{"formula": "RhPt2Pd2Au3 intermetallic", "sg": "P2/m", "xc": "DFT-PBE", "cell parameter a [angstrom]": 4.939, "b [angstrom]": 2.828, "cell parameter along the c axis [angstrom]": 9.397, "theoretical density [g/cc]": 16.66, "average nearest-neighbour interatomic distance [angstrom]": 2.792, "conventional-cell β [°]": 100.0}
{"formula": "Sn4PtSe10 (tin platinum selenide)", "sg": "P-3m1", "xc": "r2SCAN+rVV10", "cell parameter a [angstrom]": 3.807, "cell parameter along the c axis [angstrom]": 30.26, "theoretical density [g/cc]": 6.380, "average nearest-neighbour interatomic distance [angstrom]": 2.675, "smallest first-neighbour distance of platinum [angstrom]": 2.534, "longest Pt bond length in the first coordination shell [angstrom]": 2.534}
{"formula": "As2PBr", "sg": "P3m1", "xc": "PBE+D3(BJ)", "cell parameter a [angstrom]": 3.698, "cell parameter along the c axis [angstrom]": 21.55, "theoretical density [g/cc]": 5.088, "average nearest-neighbour interatomic distance [angstrom]": 2.582}
{"formula": "CoAg2Al3 intermetallic", "sg": "P3m1", "case": "-2% uniaxial strain along [1-100]", "xc": "DFT-PBE", "cell parameter a [angstrom]": 2.852, "cell parameter along the c axis [angstrom]": 12.86, "theoretical density [g/cc]": 6.410, "average nearest-neighbour interatomic distance [angstrom]": 2.611, "smallest first-neighbour distance of aluminum [angstrom]": 2.425, "longest Al bond length in the first coordination shell [angstrom]": 2.924}
{"formula": "Ag5CuSn2", "sg": "Pmm2", "xc": "DFT-PBEsol", "cell parameter a [angstrom]": 4.712, "b [angstrom]": 5.822, "cell parameter along the c axis [angstrom]": 5.099, "theoretical density [g/cc]": 9.974, "average nearest-neighbour interatomic distance [angstrom]": 2.865}
{"formula": "Ti", "sg": "Fm-3m", "xc": "DFT-PBE", "cell parameter a [angstrom]": 4.105, "theoretical density [g/cc]": 4.595, "average nearest-neighbour interatomic distance [angstrom]": 2.903, "observed": "Ti (fcc, Fm-3m): a = 4.116 Å (film, nanostructure, nanocrystalline, ECR plasma sputtered on NaCl, X-ray and electron diffraction); Ti (α, hexagonal close-packed, P63/mmc): density 4.51 g/cm³ (298 K)"}
{"formula": "Nb2W3C2N3", "sg": "P-6m2", "case": "-2% biaxial strain in the (0001) plane", "xc": "DFT-r2SCAN", "cell parameter a [angstrom]": 2.873, "cell parameter along the c axis [angstrom]": 14.45, "theoretical density [g/cc]": 12.91, "average nearest-neighbour interatomic distance [angstrom]": 2.166, "smallest first-neighbour distance of nitrogen [angstrom]": 2.167, "longest N bond length in the first coordination shell [angstrom]": 2.222}
{"formula": "K2Fe2Nb4O13 (potassium iron niobium oxide)", "sg": "C2/m", "xc": "PBE+U", "cell parameter a [angstrom]": 16.54, "b [angstrom]": 3.951, "cell parameter along the c axis [angstrom]": 9.640, "conventional-cell β [°]": 100.3}
{"formula": "CaHgOS", "sg": "P63mc", "case": "-1.6% biaxial strain in the (0001) plane", "xc": "DFT-r2SCAN", "cell parameter a [angstrom]": 3.790, "cell parameter along the c axis [angstrom]": 12.55, "theoretical density [g/cc]": 6.143, "average nearest-neighbour interatomic distance [angstrom]": 2.298, "smallest first-neighbour distance of sulfur [angstrom]": 2.592, "longest S bond length in the first coordination shell [angstrom]": 2.592}
{"formula": "SiO2", "sg": "P6322", "case": "at 6 GPa", "xc": "DFT-PBE", "cell parameter a [angstrom]": 4.798, "cell parameter along the c axis [angstrom]": 8.568, "theoretical density [g/cc]": 2.336, "average nearest-neighbour interatomic distance [angstrom]": 1.608, "smallest first-neighbour distance of silicon [angstrom]": 1.598, "longest Si bond length in the first coordination shell [angstrom]": 1.619, "observed": "SiO2 (α-tridymite) at ambient pressure: density 2.26 g/cm³; SiO2 (β-tridymite (intermediate), P6322) at ambient pressure: a = 5.01 Å"}
{"formula": "Ba2MnCu2O5 (barium manganese copper oxide)", "sg": "Cmmm", "xc": "PBE+U", "cell parameter a [angstrom]": 4.141, "b [angstrom]": 19.94, "cell parameter along the c axis [angstrom]": 3.856}
{"formula": "Ta3CoAl2C (tantalum cobalt aluminum carbide)", "sg": "Fd-3m", "xc": "DFT-PBE", "cell parameter a [angstrom]": 11.61, "observed": "a = 11.56 Å (eta (filled Ti2Ni type))"}
{"formula": "Li2CaSiO4", "sg": "I-42m", "xc": "DFT-r2SCAN", "cell parameter a [angstrom]": 5.032, "cell parameter along the c axis [angstrom]": 6.454, "theoretical density [g/cc]": 2.967, "average nearest-neighbour interatomic distance [angstrom]": 1.813, "observed": "a = 5.047, c = 6.486 Å (diffraction)"}
{"formula": "Sc2InAlN4", "sg": "Cmmm", "case": "-2% uniaxial strain along [100]", "xc": "DFT-PBE", "cell parameter a [angstrom]": 6.202, "b [angstrom]": 9.060, "cell parameter along the c axis [angstrom]": 3.148, "theoretical density [g/cc]": 5.403, "average nearest-neighbour interatomic distance [angstrom]": 2.176, "smallest first-neighbour distance of indium [angstrom]": 2.320}
{"formula": "DyNi2As4 (dysprosium nickel arsenide)", "sg": "Fddd", "xc": "DFT-PBE", "cell parameter a [angstrom]": 5.587, "b [angstrom]": 8.999, "cell parameter along the c axis [angstrom]": 21.62}
{"formula": "Si6C5Ge", "sg": "P3m1", "xc": "r2SCAN+rVV10", "cell parameter a [angstrom]": 3.049, "cell parameter along the c axis [angstrom]": 18.27, "theoretical density [g/cc]": 3.401, "average nearest-neighbour interatomic distance [angstrom]": 1.924}